DFT results

[PET-OMAD-S (machine-learned potential)] Hf2Ru in P4/mmm: average volume per atom = 18.1 Å^3/atom
[r2SCAN] Pd₂Ni₂Si in Cmm2, (2,2) superlattice: formation energy per atom = -0.27 eV/atom
[PBEsol] Zn₂YLaAs₂O₂ in P2₁/m, (2,2) superlattice: CBM effective mass = 0.24 m0
[MACE-MPA-0 (machine-learned potential)] RhCuCo₄Ti₂ in P4/mmm, (1,1) superlattice: elastic constant C44 = 142.2 GPa, polycrystalline Poisson's ratio ν (Hill average) = 0.294, polycrystalline longitudinal sound velocity = 6.362 km s⁻¹, polycrystalline transverse sound velocity = 3.436 km s⁻¹, θD from the mean sound velocity = 495.3 K
[PBEsol] HfSc₃ in P2₁/m (remark: doubtful: the average over energy may be far from the value at the Fermi level itself, and can even change the other way): DOS within ~0.4 eV of EF = 1.469 states/eV per atom
[revTPSS] Sn₄Ir₄MgLi in Pmm2, (1,1) superlattice: DOS within ~0.4 eV of EF = 0.412 states/eV per atom
[rev-vdW-DF2] NbTaCSe₂, freestanding sheet, double layer, interlayer rotation 180°, Se at the Nb top site (remark: doubtful): workfunction = 5.20 eV
[PBEsol] Nb2Al3Pt3 in Pmmn, 2 + 2 superlattice: formation energy per atom = -0.57 eV/atom
[PET-MAD-S 1.6 (machine-learned potential)] β-MoGe2 in I4/mmm: average volume per atom = 15.0 Å^3/atom; vs experiment: MoGe2 (Pnma): volume 15.65 Å³/atom (diffraction)
[LDA] NbVFe in P4/mmm, 1 + 1 superlattice: bulk modulus B0 = 229 GPa
[TASK] AuLaO₃ in Ama2: strong optical absorption onset E_onset at 10 μm⁻¹ = 3.022 eV, optical reflectance for 589 nm light = 17.09 %, 589 nm refractive index = 2.410, imaginary part of the refractive index at 589 nm = 0.000, 193 nm refractive index = 1.760, imaginary part of the refractive index at 193 nm = 0.627
[r2SCAN] Co₃PtZr₂Si₄ in P4̄m2: cell parameter a = 3.837 angstrom, c-axis length = 9.441 angstrom, D_calc = 7.965 g/cm^3, avg. NN distance rNN = 2.374 angstrom, average distance from Si to its 4 nearest neighbors = 2.280 angstrom
[optB88-vdW] IrRu₂Hf₃ in P4/mmm: DOS within ~0.4 eV of EF = 0.599 states/eV per atom
[MVS] Ga₂Mn₂SmLa in P4mm, (1,1) superlattice: magnetization M = 2.27 μB per atom
[PBEsol] Ga₃AgP₂Se₂ in P4̄m2: hole conductivity effective mass (directional harmonic mean) = 0.188 m0
[HSE06] CdI2-type GeI2 in P-3m1: calculated band gap = 2.59 eV; vs experiment: band gap 2.59 eV (optical measurement)
[r2SCAN] K2AlRhSeS3 in Cm, 2 + 2 superlattice: CBM effective mass = 1.17 m0
[r2SCAN] AgMgAs in P4/nmm: formation energy per atom = -0.35 eV/atom
[PBEsol] TaScN₂ in R3m: DOS within ~0.4 eV of EF = 0.101 states/eV per atom
[WC] ZnRu₂Y₃ in P4/mmm (remark: doubtful: the average over energy may be far from the value at the Fermi level itself, and can even change the other way): DOS within ~0.4 eV of EF = 0.656 states/eV per atom
[r2SCAN] Ga₂CuAuLa in P4/nmm (remark: doubtful: it includes the strain energy of another functional's geometry): formation energy per atom = -0.62 eV/atom
[LDA] Ru₂CoSb in P4/mmm (remark: not the ground state): magnetization M = 0.31 μB per atom
[PET-OMat-S (machine-learned potential)] Zn₆CuGaTi₄ in P2/m, (1,1) superlattice: average volume per atom = 15.1 Å^3/atom
[HSE12+SOC] Sc₃GeS₂ in Immm: average volume per atom = 18.7 Å^3/atom